DFT results

MnFe2Ge (space group #166), +3% biaxial strain parallel to (0001), zero out-of-plane strain / PBE (remark: doubtful) / calculated band gap 0.00 eV
Ga2NP (space group #115) / PBEsol / mean atomic volume 15.4 Å³ per atom
InGaO3 (space group R-3), -2.4% uniaxial strain along [1-100], other dimensions held / HSE06 / calculated band gap 3.31 eV [experiment: unstrained InGaO3 (β-Ga2O3 type, C2/m): band gap = 3.3 eV (approximate)]
ordered NaCl0.75Br0.25 (space group #139), +1.5% biaxial strain parallel to (100) / PBE / mean atomic volume 24.6 Å³ per atom
CaZnGeSe3 (space group P-6) / PET-OMat-S (machine-learned potential) / formation energy per atom -0.61 eV per atom
PbHfO2S (space group #25), at 4 GPa / PBEsol / unit-cell edge length a 4.058 Å / lattice constant b 5.022 Å / length of lattice vector c 4.058 Å / calculated density 9.031 g/cm³ / ⟨dNN⟩ 2.293 Å / minimum first-shell distance around O 2.028 Å
Al3B4N6P (space group #44) / PBE / electronic density of states near the Fermi level (within about 0.4 eV) 0.077 states/eV per atom
InCu7O4 (space group C2/m) / PBE / mean atomic volume 14.7 Å³ per atom
Eu2Rh9B6 (space group #191) / PBE+U / magnetization M 0.80 Bohr magnetons per atom
Sb3GaSe4Te2, sheet / PBE (remark: doubtful) / electron affinity 4.62 eV
IrCo2Pt (space group #119) / PBEsol / electronic density of states near the Fermi level (within about 0.2 eV) 1.492 states/eV per atom / average vF 2.752 10⁵ m/s / spin polarization near EF -4.05 % / maximum local spin moment 1.398 μB
Ca2YNbO6 (space group #9) / MACE-MPA-0 (machine-learned potential) (remark: without LO-TO splitting) / maximum zone-center phonon frequency (no LO-TO splitting) 730 cm-1
Mn2PBr (space group #160), at 1.5 GPa / rev-vdW-DF2 / volume change -4.368 %
SrPbHfTiO6 (space group Pmmm), -3% biaxial strain in the (001) plane / PBEsol / harmonic average of the effective mass of holes over crystal directions 0.491 m0 / energy difference ΔE with respect to the unstrained lattice 27.44 meV/atom / mean biaxial stress (tension positive) -11.70 GPa
CoPdNiSi6 (space group #44) / PET-OMat-S (machine-learned potential) / mean atomic volume 14.0 Å³ per atom
Zr3TiSe8 (space group Amm2) / r2SCAN / formation energy per atom -1.38 eV per atom
NiZnSn2 (space group P-3m1), -1% biaxial strain in the (0001) plane / LDA / mean atomic volume 17.8 Å³ per atom
Al2CS (space group #160) / PBE / lowest zone-center optical phonon frequency (negative if imaginary) 147.5 cm-1 / mean clamped-ion dielectric constant 7.014
CuIn2 (space group #164), at 2 GPa / PBEsol / volume change -3.013 %
Ta2MoHg (space group #225) / PBE / DOS at EF 0.306 states/eV per atom / average vF 2.590 10⁵ m/s
TcN (technetium mononitride) (space group #194), +2.4% biaxial strain parallel to (0001) / SCAN / electronic density of states near the Fermi level (within about 0.2 eV) 0.669 states/eV per atom / average vF 5.330 10⁵ m/s
Ni (nickel) (space group #139) / SevenNet-l3i5 (machine-learned potential) / mean atomic volume 10.9 Å³ per atom [experiment: Ni (Fm-3m): volume = 10.94 Å³/atom (diffraction)]
ZrNBr, sheet, +1% biaxial strain in its plane / LDA / electron affinity 4.96 eV
ordered Sn0.5Ge0.5O2 (space group #216), constrained to the TiGeO4 lattice / PBE0 / calculated band gap 5.18 eV